Calculated properties

According to SevenNet-l3i5 (machine-learned potential), Pb3Si3N8 [R3] has a single-crystal elastic constant C44 of 39.98 GPa, a Poisson's ratio from the Hill-averaged bulk and shear moduli of 0.378, a longitudinal sound velocity v_l (polycrystalline) of 5.144 km/s, a speed of sound (shear waves, polycrystal) of 2.278 km/s and a Debye characteristic temperature from elastic data of 323.7 K. According to optB88-vdW, CdGa2S4 [Fd-3m] has a single-crystal elastic constant C44 of 45.63 GPa, a Poisson's ratio from the Hill-averaged bulk and shear moduli of 0.357, a longitudinal sound velocity v_l (polycrystalline) of 4.900 km/s, a speed of sound (shear waves, polycrystal) of 2.310 km/s and a Debye characteristic temperature from elastic data of 280.7 K. Experiment gives CdGa2S4 (phase not stated) a Debye temperature of 394 K (100 K, calorimetric, effective value from heat capacity at the stated temperature). According to MACE-MPA-0 (machine-learned potential), RuCu [P4/mmm, No. 123] has a single-crystal elastic constant C44 of 113.4 GPa, a Poisson's ratio from the Hill-averaged bulk and shear moduli of 0.365, a longitudinal sound velocity v_l (polycrystalline) of 5.199 km/s, a speed of sound (shear waves, polycrystal) of 2.396 km/s and a Debye characteristic temperature from elastic data of 341.9 K. At the PBEsol level, In₃P₂Sb [I4̄m2, No. 119] (remark: doubtful) shows a single-crystal elastic constant C44 of 32.81 GPa, a Poisson's ratio from the Hill-averaged bulk and shear moduli of 0.318, a theoretical Vickers hardness (H_v, empirical model) of 3.578 GPa, a longitudinal sound velocity v_l (polycrystalline) of 4.140 km/s, a speed of sound (shear waves, polycrystal) of 2.138 km/s and a Debye characteristic temperature from elastic data of 234.1 K. According to MACE-MPA-0 (machine-learned potential), dhcp Pd has a single-crystal elastic constant C44 of 40.18 GPa, a Poisson's ratio from the Hill-averaged bulk and shear moduli of 0.353, a longitudinal sound velocity v_l (polycrystalline) of 4.231 km/s, a speed of sound (shear waves, polycrystal) of 2.017 km/s and a Debye characteristic temperature from elastic data of 270.6 K. When Pd (Fm-3m) is measured, the Poisson's ratio is 0.39 (296 K, annealed). When Pd (fcc, Fm-3m) is measured, the longitudinal speed of sound is 4540 m/s (293 K) and the transverse speed of sound is 1900 m/s. When Pd (phase not stated) is measured, the Debye temperature is 274 K (low temperature limit). According to PET-MAD-S 1.6 (machine-learned potential), ordered Sn₀.₅Si₀.₅C [P6₃mc, No. 186] has a single-crystal elastic constant C44 of 103.4 GPa. At the PET-MAD-S 1.6+D3(BJ) (machine-learned potential) level, ordered CdCl₁.₅Br₀.₅ [P3m1, No. 156] shows a single-crystal elastic constant C44 of 6.71 GPa. At the PET-OMAD-S (machine-learned potential) level, YScIn₂N₄ [P4/mmm, No. 123] shows a single-crystal elastic constant C44 of 105.0 GPa. According to PBE+D3(BJ), wurtzite InSb has a single-crystal elastic constant C44 of 15.44 GPa, a Poisson's ratio from the Hill-averaged bulk and shear moduli of 0.299, a theoretical Vickers hardness (H_v, empirical model) of 2.886 GPa, a longitudinal sound velocity v_l (polycrystalline) of 3.469 km/s, a speed of sound (shear waves, polycrystal) of 1.858 km/s and a Debye characteristic temperature from elastic data of 188.0 K. Measurements on InSb (F-43m) find a longitudinal speed of sound of 3.4 km/s and a transverse speed of sound of 1.91 km/s (293 K). Measurements on InSb (sphalerite, F-43m) find a Poisson's ratio of 0.27. Measurements on InSb (zincblende, F-43m) find a Knoop hardness of 223 kgf/mm² (300 K) and a Debye temperature of 200 K (from elastic constants). According to SevenNet-0 (machine-learned potential), Ta₂WRu₉ [P4/mmm, No. 123] has a single-crystal elastic constant C44 of 45.81 GPa. According to PET-MAD-S 1.6 (machine-learned potential), NaCuSnN₂ [P4̄m2, No. 115] has a single-crystal elastic constant C44 of 14.14 GPa, a Poisson's ratio from the Hill-averaged bulk and shear moduli of 0.343, a longitudinal sound velocity v_l (polycrystalline) of 4.537 km/s, a speed of sound (shear waves, polycrystal) of 2.216 km/s and a Debye characteristic temperature from elastic data of 297.7 K. According to PET-OMAD-S (machine-learned potential), BaSi₂ [P6/mmm, No. 191] has a single-crystal elastic constant C44 of 42.80 GPa, a Poisson's ratio from the Hill-averaged bulk and shear moduli of 0.351, a longitudinal sound velocity v_l (polycrystalline) of 4.042 km/s, a speed of sound (shear waves, polycrystal) of 1.936 km/s and a Debye characteristic temperature from elastic data of 223.5 K. As measured, BaSi2 (Pnma) has a longitudinal speed of sound of 4.1 km/s (measured sound velocity) and a Debye temperature of 260 K. At the SevenNet-0 (machine-learned potential) level, Sc2FeBiO6 [R3] shows a single-crystal elastic constant C44 of 58.13 GPa, a Poisson's ratio from the Hill-averaged bulk and shear moduli of 0.332, a longitudinal sound velocity v_l (polycrystalline) of 6.066 km/s, a speed of sound (shear waves, polycrystal) of 3.044 km/s and a Debye characteristic temperature from elastic data of 436.0 K. At the PET-OMat-S (machine-learned potential) level, Zr₂TaC [P6₃/mmc, No. 194] shows a single-crystal elastic constant C44 of 37.71 GPa, a Poisson's ratio from the Hill-averaged bulk and shear moduli of 0.337, a longitudinal sound velocity v_l (polycrystalline) of 4.938 km/s, a speed of sound (shear waves, polycrystal) of 2.451 km/s and a Debye characteristic temperature from elastic data of 317.1 K. According to EAM (force field), L10 CoPt has a single-crystal elastic constant C44 of 97.46 GPa, a Poisson's ratio from the Hill-averaged bulk and shear moduli of 0.371, a longitudinal sound velocity v_l (polycrystalline) of 4.457 km/s, a speed of sound (shear waves, polycrystal) of 2.019 km/s and a Debye characteristic temperature from elastic data of 289.1 K. At the r2SCAN+rVV10 level, ordered Mg₀.₇₅Cd₀.₂₅ [Pm3̄m, No. 221] shows a single-crystal elastic constant C44 of 26.93 GPa, a Poisson's ratio from the Hill-averaged bulk and shear moduli of 0.323, a longitudinal sound velocity v_l (polycrystalline) of 4.375 km/s, a speed of sound (shear waves, polycrystal) of 2.235 km/s and a Debye characteristic temperature from elastic data of 268.8 K. Experiment gives Mg0.75Cd0.25 (P63/mmc) a Debye temperature of 290 K (measured at about half the Debye temperature). According to MACE-MPA-0 (machine-learned potential), PrPd2Sb2 [I4/mmm] has a single-crystal elastic constant C44 of 20.54 GPa, a Poisson's ratio from the Hill-averaged bulk and shear moduli of 0.372, a longitudinal sound velocity v_l (polycrystalline) of 3.575 km/s, a speed of sound (shear waves, polycrystal) of 1.615 km/s and a Debye characteristic temperature from elastic data of 190.6 K. According to PET-MAD-S 1.6 (machine-learned potential), ZrMoN₂ [P6̄m2, No. 187] has a single-crystal elastic constant C44 of 142.1 GPa. At the PET-OMat-S (machine-learned potential) level, CoCu₇In₄ [P3̄m1, No. 164] shows a single-crystal elastic constant C44 of 13.35 GPa, a Poisson's ratio from the Hill-averaged bulk and shear moduli of 0.425, a longitudinal sound velocity v_l (polycrystalline) of 3.793 km/s, a speed of sound (shear waves, polycrystal) of 1.372 km/s and a Debye characteristic temperature from elastic data of 188.3 K. According to PET-MAD-S 1.6 (machine-learned potential), CsRbZrF6 [P3m1] has a single-crystal elastic constant C44 of 14.32 GPa, a Poisson's ratio from the Hill-averaged bulk and shear moduli of 0.291, a longitudinal sound velocity v_l (polycrystalline) of 3.263 km/s, a speed of sound (shear waves, polycrystal) of 1.771 km/s and a Debye characteristic temperature from elastic data of 222.6 K. According to MACE-MPA-0 (machine-learned potential), InGaAlSb₃ [P3m1, No. 156] has a single-crystal elastic constant C44 of 18.72 GPa, a Poisson's ratio from the Hill-averaged bulk and shear moduli of 0.294, a theoretical Vickers hardness (H_v, empirical model) of 3.291 GPa, a longitudinal sound velocity v_l (polycrystalline) of 3.860 km/s, a speed of sound (shear waves, polycrystal) of 2.086 km/s and a Debye characteristic temperature from elastic data of 218.6 K. According to PBE, rock-salt LaS has a single-crystal elastic constant C44 of 23.54 GPa, a Poisson's ratio from the Hill-averaged bulk and shear moduli of 0.285, a longitudinal sound velocity v_l (polycrystalline) of 4.915 km/s, a speed of sound (shear waves, polycrystal) of 2.693 km/s and a Debye characteristic temperature from elastic data of 304.1 K. Measurements on it find a Debye temperature of 276 K (NaCl type, calorimetric, from specific heat at helium temperatures). At the MACE-MPA-0 (machine-learned potential) level, ordered Sn₀.₅Ge₀.₅O₂ [I4̄m2, No. 119] shows a single-crystal elastic constant C44 of 57.33 GPa, a Poisson's ratio from the Hill-averaged bulk and shear moduli of 0.317, a longitudinal sound velocity v_l (polycrystalline) of 6.416 km/s, a speed of sound (shear waves, polycrystal) of 3.323 km/s and a Debye characteristic temperature from elastic data of 475.6 K. At the PW91 level, Ag [Fm3̄m, No. 225] shows a single-crystal elastic constant C44 of 40.63 GPa, a Poisson's ratio from the Hill-averaged bulk and shear moduli of 0.367, a longitudinal sound velocity v_l (polycrystalline) of 3.577 km/s, a speed of sound (shear waves, polycrystal) of 1.640 km/s and a Debye characteristic temperature from elastic data of 210.6 K. Measurements on it find a C44 of 46.1 GPa (fcc, 298 K), a Poisson's ratio of 0.37 (fcc), a longitudinal speed of sound of 3.65 km/s (polycrystal, 295 K), a transverse speed of sound of 1690 m/s (fcc) and a Debye temperature of 216 K (290 K, from elastic constants).